Calculated properties

r²SCAN predicts that TiPt3Si4 [No. 6] (-0.75% isotropic strain within the (001) plane) (remark: doubtful: the average over energy may be far from the value at the Fermi level itself, and can even change the other way) has a DOS near E_F (about ±0.2 eV) of 0.501 states/eV per atom.
SevenNet-0 (machine-learned potential) gives TaNbCN [No. 25] a bulk elastic modulus of 283 GPa.
GFN1-xTB (tight binding) predicts that WMoS2Se2 [No. 164] (remark: doubtful: it relaxed to a cell whose proportions differ from the given one's by over 8%) has a computed min. direct gap of 1.251 eV. Experiment gives WMoS2Se2 (alloy, P63/mmc) an optical gap of 1.74 eV (nanostructure, UV-Vis absorbance).
B3LYP predicts that BaSrZrTiO6 [F-43m] (+2% biaxial strain in the (001) plane) has a computed min. direct gap of 4.075 eV.